Within r2SCANh, CuO (space group Cccm) is found to have a calculated smallest direct gap of 1.98 eV, a ρ of 6.81 g/cm³ and a formation energy with respect to competing phases of 83 meV atom⁻¹. In experiments on CuO (tenorite, C2/c), the density is 6.51 g/cm³ (X-ray density).
Within HSE, ZrRaO₃ (space group Pm3̄m) is found to have a calculated smallest direct gap of 4.84 eV.
Within r2SCAN+U, Co₈AsP₇O₂₈ (space group P1) is found to have a calculated smallest direct gap of 3.61 eV.
Within HSEsol, ordered Cs₂SbI₁.₅Cl₄.₅ (space group P4mm) is found to have a calculated smallest direct gap of 0.81 eV, a calculated E_gap with SO coupling of 0.69 eV, a ρ of 3.91 g/cm³ and a formation energy with respect to competing phases of 33 meV atom⁻¹.
Ni₂SiO₅ (space group P1̄) was studied in r2SCAN+U, where its calculated smallest direct gap equals 0.21 eV.
YScO2(O2) (space group P2/m) was studied in r²SCAN, where its calculated smallest direct gap equals 4.21 eV.
ZnSiP2 (space group P-4m2) was studied in LAK, where its calculated smallest direct gap equals 1.27 eV. As measured, ZnSiP2 (I-42d) has a smallest direct gap of 2.96 eV (298 K).
Within r²SCAN, MoGa₂O₆ (space group Pbcn) is found to have a calculated smallest direct gap of 2.42 eV.
Within HSE, Fe₄MnBaO₈ (space group P3̄1m) is found to have a calculated smallest direct gap of 3.60 eV, a ρ of 4.95 g/cm³ and a formation energy with respect to competing phases of 25 meV atom⁻¹.
Mg3SbN (space group P63/mmc) was studied in HSE, where its calculated smallest direct gap equals 0.60 eV and its calculated E_gap with SO coupling equals 0.31 eV. In the lab, Mg3SbN (Pm-3m) shows a smallest direct gap of 1.3 eV (film, 295 K, optical absorption onset).
Zn3Fe2GeS8 (space group Aem2) was studied in HSE, where its calculated smallest direct gap equals 1.90 eV.
Within HSE, LaYMn2As2Te2 (space group Pmm2) is found to have a calculated smallest direct gap of 0.70 eV and a calculated E_gap with SO coupling of 0.54 eV.
NiSr₄O₅ (space group P4/m) was studied in r2SCAN+U, where its calculated smallest direct gap equals 2.55 eV.
HfMnBi₂S₆ (space group C2/m) was studied in r2SCAN+rVV10, where its calculated smallest direct gap equals 1.15 eV.
Within r²SCAN, InPdF₅ (space group C2/c) is found to have a calculated smallest direct gap of 1.93 eV.
WMnSr₂O₆ (space group P2₁/c) was studied in HSE, where its calculated smallest direct gap equals 3.18 eV and its ρ equals 6.56 g/cm³. When WMnSr2O6 (cubic, (NH4)3FeF6 type, Fm-3m) is measured, the density is 6.59 g/cm³ (calculated from lattice constant).
Within r2SCAN+rVV10, GeSe₃ (space group Cc) is found to have a calculated smallest direct gap of 1.83 eV.
Within r²SCAN, AuMgYO₃ (space group C2/m) is found to have a calculated smallest direct gap of 3.44 eV.
Within r2SCAN+rVV10, Cr₂Ni₂Se₅ (space group C2/m) is found to have a calculated smallest direct gap of 0.43 eV.
Within r2SCAN+rVV10, SnHfYN₃ (space group C2/m) is found to have a calculated smallest direct gap of 1.69 eV.
Within HSE, CrXeF6 (space group P21/c) is found to have a calculated smallest direct gap of 3.47 eV.
Within HSE, Ba4SnC3 (space group C2/m) is found to have a calculated smallest direct gap of 0.56 eV.
Within r²SCAN, Ta₂ZnN₄ (space group Pmn2₁) is found to have a calculated smallest direct gap of 1.96 eV.
Within HSE, Li₅SiP₃ (space group P2₁/c) is found to have a calculated smallest direct gap of 2.30 eV, a ρ of 1.89 g/cm³ and a formation energy with respect to competing phases of -21 meV atom⁻¹.